Sr3CaHF7 (Amm2, orthorhombic) by SevenNet-0 (machine-learned potential) (remark: without LO-TO splitting) → highest phonon wavenumber at q = 0 (without LO–TO splitting) 841 1/cm
YScGaN3 (Imm2, orthorhombic) by DFT (PBE) (remark: without LO-TO splitting) → highest phonon wavenumber at q = 0 (without LO–TO splitting) 563 1/cm
PtAg3 (Pm-3m) by EAM (force field) (remark: without LO-TO splitting) → highest phonon wavenumber at q = 0 (without LO–TO splitting) 193 1/cm
ordered Sn0.25Si0.75 (P-4m2, tetragonal), (110) plane strained biaxially by +2% by DFT (r2SCAN) (remark: without LO-TO splitting) → highest phonon wavenumber at q = 0 (without LO–TO splitting) 445 1/cm
W5MoN6 (P3m1, trigonal) by PET-OMAD-S (machine-learned potential) (remark: without LO-TO splitting) → highest phonon wavenumber at q = 0 (without LO–TO splitting) 777 1/cm
La3InSi (Pm-3m, cubic) by DFT (PBE) (remark: without LO-TO splitting) → highest phonon wavenumber at q = 0 (without LO–TO splitting) 271 1/cm
NiCoAl2 (P4/mmm), on the lattice of RuCoAl2 by SevenNet-0 (machine-learned potential) (remark: without LO-TO splitting) → highest phonon wavenumber at q = 0 (without LO–TO splitting) 276 1/cm
lime (CaO), (001) plane strained biaxially by +2% by r2SCAN+D3(BJ)-ATM (remark: without LO-TO splitting) → highest phonon wavenumber at q = 0 (without LO–TO splitting) 319 1/cm; vs measured: unstrained CaO (Fm-3m): highest zone-centre phonon = 295 cm⁻¹ (infrared dielectric response)
CdPb3S2Te2 (Cmm2, orthorhombic) by SevenNet-0 (machine-learned potential) (remark: without LO-TO splitting) → highest phonon wavenumber at q = 0 (without LO–TO splitting) 203 1/cm
ilmenite-type ZnTiO3 by DFT (LDA) (remark: without LO-TO splitting) → highest phonon wavenumber at q = 0 (without LO–TO splitting) 706 1/cm
YGa2N3 (C2/c, monoclinic) by PET-OMat-S (machine-learned potential) (remark: without LO-TO splitting) → highest phonon wavenumber at q = 0 (without LO–TO splitting) 631 1/cm
VFeCoNi (Pmmm, orthorhombic) by SevenNet-0 (machine-learned potential) (remark: without LO-TO splitting) → highest phonon wavenumber at q = 0 (without LO–TO splitting) 232 1/cm
MgAg4Sn (F-43m) by MACE-MPA-0 (machine-learned potential) (remark: without LO-TO splitting) → highest phonon wavenumber at q = 0 (without LO–TO splitting) 216 1/cm
LiInBr4 (Cmmm, orthorhombic) by PBE+D3(BJ) (remark: without LO-TO splitting) → highest phonon wavenumber at q = 0 (without LO–TO splitting) 293 1/cm
GeSc2Te4 (I-4m2, tetragonal) by MACE-MPA-0 (machine-learned potential) (remark: without LO-TO splitting) → highest phonon wavenumber at q = 0 (without LO–TO splitting) 186 1/cm
high-pressure rhombohedral KO3Cl by DFT (PBEsol) (remark: without LO-TO splitting) → highest phonon wavenumber at q = 0 (without LO–TO splitting) 898 1/cm; vs measured: KO3Cl (P21/m): highest zone-centre phonon = 982 cm⁻¹ (Raman)
PbTe, free-standing 2D crystal by GFN1-xTB (tight binding) (remark: without LO-TO splitting) → highest phonon wavenumber at q = 0 (without LO–TO splitting) 179 1/cm
trigonal Te (P3121, trigonal), -2.4% biaxial strain parallel to (0001), zero out-of-plane strain by PBE+D3(BJ) (remark: without LO-TO splitting) → highest phonon wavenumber at q = 0 (without LO–TO splitting) 129 1/cm; vs measured: unstrained Te (trigonal, P3121): highest zone-centre phonon = 140 cm⁻¹ (300 K, Raman scattering)
InGa6YN8 (P-42m, tetragonal) by GFN1-xTB (tight binding) (remark: without LO-TO splitting) → highest phonon wavenumber at q = 0 (without LO–TO splitting) 544 1/cm
ordered Ba0.5Ca0.5TiO3 (Fm-3m, cubic), (110) plane strained biaxially by +2% by rigid-ion Morse (force field) (remark: without LO-TO splitting) → highest phonon wavenumber at q = 0 (without LO–TO splitting) 812 1/cm
rutile SnO2, (001) plane strained biaxially by +2.4% by rigid-ion Morse (force field) (remark: without LO-TO splitting) → highest phonon wavenumber at q = 0 (without LO–TO splitting) 804 1/cm; vs measured: unstrained SnO2 (rutile, P42/mnm): highest zone-centre phonon = 782 cm⁻¹ (single crystal, B2g, Raman active)
ZrN (P63/mmc, hexagonal) by PET-MAD-S 1.6 (machine-learned potential) (remark: without LO-TO splitting) → highest phonon wavenumber at q = 0 (without LO–TO splitting) 628 1/cm
In3Ga2AlP6 (Cm) by PET-OMAD-S (machine-learned potential) (remark: without LO-TO splitting) → highest phonon wavenumber at q = 0 (without LO–TO splitting) 407 1/cm
ordered AlP0.8As0.2 (R3m, rhombohedral) by GFN1-xTB (tight binding) (remark: without LO-TO splitting) → highest phonon wavenumber at q = 0 (without LO–TO splitting) 428 1/cm
Sr2ZrVS6 (P-3m1, trigonal) by SevenNet-0 (machine-learned potential) (remark: without LO-TO splitting) → highest phonon wavenumber at q = 0 (without LO–TO splitting) 370 1/cm
BaTiO3 (Amm2), +2.4% biaxial strain in the (100) plane by SevenNet-l3i5 (machine-learned potential) (remark: without LO-TO splitting) → highest phonon wavenumber at q = 0 (without LO–TO splitting) 591 1/cm; vs measured: unstrained BaTiO3 (Amm2): highest zone-centre phonon = 532 cm⁻¹ (Raman scattering)
SnTiS2Se2 (P3m1, trigonal) by DFT (LDA) (remark: without LO-TO splitting) → highest phonon wavenumber at q = 0 (without LO–TO splitting) 340 1/cm
zinc-blende GaAs (F-43m), +2% biaxial strain in the (001) plane by SevenNet-0 (machine-learned potential) (remark: without LO-TO splitting) → highest phonon wavenumber at q = 0 (without LO–TO splitting) 215 1/cm; vs measured: unstrained GaAs (F-43m): highest zone-centre phonon = 269.1 cm⁻¹ (polycrystal, 295 K, micro-Raman)
H2CuSiO4 (Pm, monoclinic) by MACE-MPA-0 (machine-learned potential) (remark: without LO-TO splitting) → highest phonon wavenumber at q = 0 (without LO–TO splitting) 2691 1/cm
Ca2SnTiO6 (Pmm2, orthorhombic) by rigid-ion Morse (force field) (remark: doubtful; without LO-TO splitting) → highest phonon wavenumber at q = 0 (without LO–TO splitting) 836 1/cm
Ta2MoS8 (Cmmm) by PET-OMAD-S (machine-learned potential) (remark: without LO-TO splitting) → highest phonon wavenumber at q = 0 (without LO–TO splitting) 470 1/cm
B1 MgSe by DFT (PBEsol) (remark: without LO-TO splitting) → highest phonon wavenumber at q = 0 (without LO–TO splitting) 191 1/cm